First-principles data

According to rev-vdW-DF2, β-SnSe (Cmcm) (+0.8% uniaxial strain along [001]) has a V/N of 26.9 Å3/atom. In the lab, unstrained SnSe (Fm-3m) shows a volume of 27.27 Å³/atom (diffraction).

At the MACE-MPA-0 (machine-learned potential) level, Sr₂TiLaO₆ (Fm3̄m) shows a single-crystal elastic constant C11 of 202.6 GPa, a single-crystal elastic constant C12 of 56.39 GPa and a single-crystal elastic constant C44 of -88.27 GPa.

At the r2SCAN meta-GGA level, ZrTi₂N₃ (I4/mmm) ((001) in-plane biaxial strain of +2%) shows a V/N of 10.8 Å3/atom.

According to DFT (PBEsol), a sheet of TiFeCl6 has a work function of 5.69 eV.

At the DFT-LDA level, K2TaNbO6 (P4/mmm) (remark: doubtful: it includes the strain energy of another functional's geometry) shows an energy difference ΔE with respect to the Amm2 phase of -1.71 meV atom⁻¹.

According to mBJ, tetragonal hafnium dioxide ((001) in-plane biaxial strain of -3.6%) has a calculated band gap E_g of 6.35 eV. As measured, unstrained HfO2 (monoclinic, P21/c) has a band gap of 5.8 eV.

At the r2SCAN meta-GGA level, LaPb₂TaO₆ (C2/m) shows a length of lattice vector a of 10.07 angstrom, a cell length b of 5.904 angstrom, a c lattice constant of 6.270 angstrom, a ρ of 8.859 g cm⁻³, an average nearest-neighbor distance of 2.129 angstrom and a β (conventional cell) of 123.4 degrees.

According to DFT-LDA, ordered Mg₀.₃₇₅Cd₀.₅Hg₀.₁₂₅Se (Pm) ((010) in-plane biaxial strain of +1%) has a V/N of 26.7 Å3/atom.

According to DFT (PBE), MnCuPd2 (Pmmm) (remark: not the ground state) has a density of states N(E) averaged over approximately E_F ± 0.2 eV of 0.385 states/eV per atom, an average v_F of 5.082 10⁵ m/s, a spin polarization near the Fermi level of -14.68 % and a maximum spin magnetic moment on a single atom of 3.870 μB.

According to rev-vdW-DF2, Ga2NP (P-6m2) (on the lattice of Al2NP) (remark: doubtful) has a density of states N(E) averaged over approximately E_F ± 0.2 eV of 0.075 states/eV per atom.

According to PET-OMAD-S (machine-learned potential), Al₅B₂As₇ (R3m) has a frequency of the lowest Γ-point optical mode (negative values denote imaginary frequencies) of 37.99 1/cm.

According to DFT-LDA, CsBa₂Br₅ (I4/mcm) (lattice fixed to that of CsPb₂Br₅) has a calculated minimum vertical band gap of 3.978 eV.

According to DFT (PBEsol), ScBi₂FeO₆ (R3) (under biaxial strain of +2.25% in the (0001) plane, other dimensions fixed) (remark: not the ground state; doubtful) has an E_strained − E_unstrained of 12.70 meV atom⁻¹.

According to TPSS, WPtP2F2 (P3m1) (at 1.5 GPa) has a calculated band gap E_g of 0.00 eV.

At the DFT (PBEsol) level, α-lithium nitride ((0001) in-plane biaxial strain of +1%) shows an effective mass of electrons of 0.31 m₀.

At the DFT (PBE) level, alpha-aluminum trifluoride (R3̄c) (P = 2 GPa) shows a calculated minimum vertical band gap of 7.842 eV. In the lab, AlF3 (R-3c) at ambient pressure shows a band gap of 11.0 eV (approximate value).

According to DFT (PBEsol), InAlNSb (R3m) has a density of states N(E) averaged over approximately E_F ± 0.2 eV of 0.247 states/eV per atom.

At the r2SCAN meta-GGA level, a sheet of VSnS₄ (biaxial in-plane strain ε = +2%) shows a net magnetization of 0.16 Bohr magnetons per atom.

At the r2SCAN meta-GGA level, Li₄MnB₂O₆ (Pnnm) shows a net magnetization of 0.38 Bohr magnetons per atom.

According to DFT (PBE), B2 YZn (Pm-3m) has a V/N of 22.5 Å3/atom. In experiments on YZn (Pm-3m), the volume is 22.56 Å³/atom (diffraction).

According to SevenNet-0 (machine-learned potential), HfTiO4 (C2/m) (-1.5% uniaxial strain along [010]) has a V/N of 12.9 Å3/atom.

At the MACE-MPA-0 (machine-learned potential) level, Pd₅CdSe (P4/mmm) (remark: without LO-TO splitting) shows a highest phonon wavenumber at q = 0 (without LO–TO splitting) of 170 1/cm.

At the DFT (PBE) level, ordered Cd₀.₅Zn₀.₅S (P3m1) (uniaxial strain ∥ [11̄00]: -0.75%) shows a frequency of the lowest Γ-point optical mode (negative values denote imaginary frequencies) of 53.31 1/cm.

At the DFT (PBEsol) level, Sn₃In (Pm3̄m) (remark: without LO-TO splitting) shows a highest phonon wavenumber at q = 0 (without LO–TO splitting) of 102 1/cm.

At the MACE-MPA-0 (machine-learned potential) level, CoPt₃Ge₄ (Pm) ((010) in-plane biaxial strain of +0.8%) shows an E_strained − E_unstrained of 1.070 meV atom⁻¹ and an average in-plane stress (tensile positive) of 1.334 GPa.

According to DFT (PBEsol), α-PbO2-type stannic oxide ((010) in-plane biaxial strain of -1%) has an ε(0) of 12.7. Experimentally, unstrained SnO2 (cassiterite, P42/mnm) has a static permittivity of 13 (natural mineral grains).

According to PBE+U, RbMnO₂ (P1) has a length of lattice vector a of 6.635 angstrom, a cell length b of 7.948 angstrom and a c lattice constant of 8.640 angstrom.

According to PBE+D3(BJ), SnSSe (Cm) ((100) in-plane biaxial strain of -2.4%) has a V/N of 23.5 Å3/atom.

According to r2SCAN meta-GGA, TiWO₅ (Pmn2₁) ((001) in-plane biaxial strain of -2.4%) has a d_max from O to its first coordination shell of 2.034 angstrom and an ε_zz (z normal to the (001) plane) of 2.123 %.

At the r²SCAN+D3(BJ) level, TaMo₃S₈ (P6̄m2) (under biaxial strain of -1.5% in the (0001) plane, other dimensions fixed) shows a density of states N(E) averaged over approximately E_F ± 0.4 eV of 0.164 states/eV per atom, an E_strained − E_unstrained of 7.578 meV atom⁻¹ and an average in-plane stress (tensile positive) of -4.600 GPa.

According to vdW-DF, SnCdO₂ (P4mm) has a hole conductivity effective mass (directional harmonic mean) of 1.568 m₀.

At the DFT (PBEsol) level, CaPbTi₂O₆ (I4̄2m) (remark: doubtful: it includes the strain energy of another functional's geometry) shows an enthalpy of formation of -2.76 eV per atom.